First-principles data

PET-OMat-S (machine-learned potential) run on NbW₂CrAsP (P4mm), superlattice with a 1 + 1 repeat finished: V/N = 15.1 Å³/atom
DFT-PBEsol run on CdMgO₂ (P-4m2) finished: V/N = 13.9 Å³/atom
PET-MAD-S 1.6 (machine-learned potential) run on Ca₂TeSe (P4/nmm), superlattice with a 4 + 4 repeat finished: V/N = 29.5 Å³/atom
rev-vdW-DF2 run on ZrWN₂ (P-3m1), superlattice with a 1 + 1 repeat finished: V/N = 11.1 Å³/atom
DFT-PBE run on B₄N₂AsP (R3m), superlattice with a 1 + 1 repeat finished: V/N = 9.4 Å³/atom
DFT-PBE run on Hf₂TiCrN₄ (P-3m1), superlattice with a 1 + 1 repeat finished: V/N = 10.9 Å³/atom
DFT-PBEsol run on Zr₂TaNbN₄ (P2₁/m), superlattice with a 2 + 2 repeat finished: V/N = 11.1 Å³/atom
DFT-PBE run on Co₂NiPdSi₃Ge (Pm), superlattice with a 2 + 2 repeat finished: V/N = 13.0 Å³/atom
DFT-PBE run on Ta₃Ti₃BSi₂ (P-62m), superlattice with a 1 + 1 repeat finished: V/N = 15.2 Å³/atom
SevenNet-0 (machine-learned potential) run on Mg₄S₂TeSe (R3m), superlattice with a 2 + 2 repeat finished: V/N = 26.7 Å³/atom
PET-OMAD-S (machine-learned potential) run on TaNbSi₂C₄ (P3m1), superlattice with a 2 + 2 repeat finished: V/N = 12.2 Å³/atom
DFT-PBEsol run on In2O3 (P-3m1) finished: V/N = 12.4 Å³/atom [experiment: In2O3 (R-3c): volume = 12.61 Å³/atom (diffraction)]
EAM (force field) run on Fe₄Co₂AgAu (Pmmm), superlattice with a 2 + 2 repeat (remark: doubtful: it relaxed to a cell whose proportions differ from the given one's by over 8%) finished: V/N = 13.0 Å³/atom
rev-vdW-DF2 run on MoWS₂Te₂ (P3m1), superlattice with a 1 + 1 repeat finished: V/N = 21.6 Å³/atom
DFT-PBEsol run on Si₆GeCSn₄ (Pc), superlattice with a 2 + 2 repeat finished: V/N = 21.8 Å³/atom
DFT-r2SCAN run on In₂PSb (P-4m2) finished: V/N = 30.2 Å³/atom
DFT-PBEsol run on MnFeC₂O₆ (R32), superlattice with a 2 + 2 repeat (remark: not the ground state) finished: V/N = 9.7 Å³/atom
PET-OMAD-S (machine-learned potential) run on YAlGe (Cmcm) finished: V/N = 19.8 Å³/atom [experiment: volume = 20.31 Å³/atom (diffraction)]
DFT-PBE run on MoWRu₄Co₂ (P-6m2), superlattice with a 1 + 1 repeat finished: V/N = 13.7 Å³/atom
DFT-PBE run on K₂ClBr (R-3m) finished: V/N = 35.0 Å³/atom
revPBE run on NbWRe₂P₄ (Pmm2), superlattice with a 1 + 1 repeat finished: V/N = 14.9 Å³/atom
DFT-PBEsol run on trimagnesium diarsenide (Mg₃As₂) (Pn-3m) finished: V/N = 23.4 Å³/atom [experiment: volume = 22.70 Å³/atom (diffraction)]
SevenNet-0 (machine-learned potential) run on Mn₂Al₂SiGe (P4mm), superlattice with a 1 + 1 repeat finished: V/N = 14.4 Å³/atom
PET-OMAD-S (machine-learned potential) run on MnP-type palladium monosilicide finished: V/N = 14.5 Å³/atom [experiment: volume = 14.65 Å³/atom (diffraction)]
DFT-PBEsol run on Zn₃SSe₂ (I-4m2) finished: V/N = 21.3 Å³/atom
SevenNet-0 (machine-learned potential) run on FeCoPt3PdNi2 (Pmm2), 2 + 2 superlattice finished: V/N = 13.5 Å³/atom
MACE-MPA-0 (machine-learned potential) run on Ta2CN (P-6m2), 1 + 1 superlattice finished: V/N = 11.3 Å³/atom
SevenNet-l3i5 (machine-learned potential) run on ZrTiCl2F2 (P-3m1), 2 + 2 superlattice finished: V/N = 22.2 Å³/atom
optB88-vdW run on Ba₃SrBi₂ (Immm) finished: V/N = 45.3 Å³/atom
PBEsol+D3(BJ) run on Ga₃P₂As (P-4m2) finished: V/N = 20.9 Å³/atom
GFN1-xTB (tight binding) run on NbMoSe2S2 (P-6m2), 4 + 4 superlattice (remark: doubtful: it relaxed to a cell whose proportions differ from the given one's by over 8%) finished: V/N = 17.9 Å³/atom
DFT-PBEsol run on HfZrO4 (Pc), 1 + 1 superlattice finished: V/N = 11.1 Å³/atom